DFT results

| compound | space group | case | expt. | method | remark | result |
|---|---|---|---|---|---|---|
| tetragonal CuMgAuO2 | P4/mmm | - | - | r²SCAN | - | formation energy -1.2 eV atom⁻¹ |
| Sc9B | R-3m | - | - | r²SCAN | the magnetic order is undecided | maximum magnetic moment on an individual atom 0.47 Bohr magnetons; saturation magnetic polarisation J_s 0.00 T; magnitude of the spin polarization at the Fermi level 0.00 %; E(lowest non-FM order) − E(FM) -1 meV per magnetic atom |
| tetragonal Sr2ZnSiS5 | P4/nmm | - | - | r²SCAN | - | average volume per atom 27 Å3/atom |
| alpha-SnSe | Pnma | - | - | vdW-DF3-opt2 | - | magnetic moment per atom 0.0 μB/atom |
| triclinic Ga2RuO5(O2) | P1 | - | - | r2SCAN+rVV10 | - | formation energy -1.4 eV atom⁻¹ |
| orthorhombic BaHgSnTe4 | Ama2 | - | - | r2SCAN+rVV10 | - | crystallographic density D_x 6.00 g/cm³; energy above the lowest-energy combination of other phases 17 meV per atom; cohesive energy E_c 3.07 eV atom⁻¹ |
| monoclinic Cu4FeTiO6 | Cm | - | - | r2SCAN+U | - | shear modulus G 37 GPa; modulus of elasticity in tension 101 GPa |
| Cu3Nb2Tc2O12 | Pn-3 | - | - | r2SCAN+U | - | average volume per atom 11 Å3/atom |
| triclinic TlYbZnCl7 | P-1 | - | - | r²SCAN | - | average volume per atom 30 Å3/atom |
| monoclinic Ta2Se5 | P21/m | - | - | r2SCAN+rVV10 | - | formation energy -0.8 eV atom⁻¹ |
| tetragonal Cu2ZrO4 | I41/a | - | - | HSE | - | calculated E_gap 3.2 eV |
| triclinic MnScTiO5 | P-1 | - | - | r2SCAN+U | - | average volume per atom 11 Å3/atom |
| triclinic IrP2O5 | P1 | - | - | r2SCAN+rVV10 | - | formation energy -1.7 eV atom⁻¹ |
| orthorhombic CuRuO3 | Pmmm | - | - | r²SCAN | - | magnetic moment per atom 0.0 μB/atom |
| hexagonal ferric fluoride | P6322 | - | FeF3 (R-3c): bulk modulus 12 GPa (powder, high-pressure energy-dispersive X-ray diffraction) | r2SCAN+U | - | B_0 64 GPa |
| Y4TiSb5 | R-3m | - | - | r2SCAN+rVV10 | - | average volume per atom 28 Å3/atom |
| monoclinic neodymium disulfide | P21/c | (111) facet | - | r2SCAN+rVV10 | - | E_surf 0.8 J m⁻² |
| orthorhombic Mn2PdPt | Cmmm | (110) facet | - | r²SCAN | - | E_surf 1.7 J m⁻² |
| monoclinic LaSbTe3 | P21/m | - | - | r2SCAN+rVV10 | - | crystallographic density D_x 6.64 g/cm³; energy above the lowest-energy combination of other phases 29 meV per atom; cohesive energy E_c 3.91 eV atom⁻¹; electronic DOS g(E_F) 0.18 per eV per atom |
| Nb4Fe7Sn | P-3m1 | - | - | GGA-PBEsol | the magnetic order is undecided | magnetic moment per atom 0.5 μB/atom |
| monoclinic TlAuS2 | P2/c | no spin | - | r²SCAN | - | calculated E_gap 1.2 eV |
| orthorhombic Nb2V4InSn | Amm2 | - | - | r²SCAN | - | crystallographic density D_x 7.67 g/cm³; energy above the lowest-energy combination of other phases 12 meV per atom; cohesive energy E_c 4.80 eV atom⁻¹; electronic DOS g(E_F) 0.76 per eV per atom |
| Nb2WO5I6 | C2 | (40-1) surface | - | r2SCAN+D4 | - | E_surf 0.2 J m⁻² |
| monoclinic Ag2Be2SnS5 | Cc | - | - | r2SCAN+rVV10 | - | formation energy -0.6 eV atom⁻¹ |
| monoclinic Ba2ZnO3 | C2/c | - | - | r²SCAN | - | shear modulus G 37 GPa; modulus of elasticity in tension 96 GPa |
| orthorhombic ScIn2S4 | Imma | - | - | r²SCAN | - | B_0 63 GPa |
| cubic Zr3Mn2RuO | F-43m | - | - | a learned potential, on a structure that the potential relaxed and DFT didn't | - | V_MLIP (MLIP-relaxed geometry, not DFT-relaxed) 15.13 Å3/atom; ΔE_f with both energy and relaxation from an ML potential instead of DFT -1.057 eV atom⁻¹; ΔE_MLIP vs. competing phases (MLIP-relaxed, not DFT-relaxed) 61 meV per atom |
| orthorhombic InAl3O6 | Pca21 | - | - | r²SCAN | - | calculated direct gap E_g^dir 3.74 eV |
| monoclinic CuHgO2 | C2/m | - | - | HSE | - | magnetic moment per atom 0.0 μB/atom |
| hexagonal Li2Co2NiRh3 | P-6m2 | double counting: fixed, kelvin: 600 | - | PBEsol+DMFT at 600 K with a fixed double counting | - | magnetic-ion share of the DMFT DOS at the gap edge where that share is smaller (0 if gapless or if a wide band sets the gap) 0.00 % |
| monoclinic Pd7In5 | C2/m | - | - | r²SCAN | - | crystallographic density D_x 10.71 g/cm³; energy above the lowest-energy combination of other phases 33 meV per atom; electronic DOS g(E_F) 0.38 per eV per atom |
| In3Ge2 | P21/m | - | - | r²SCAN | - | average volume per atom 26 Å3/atom |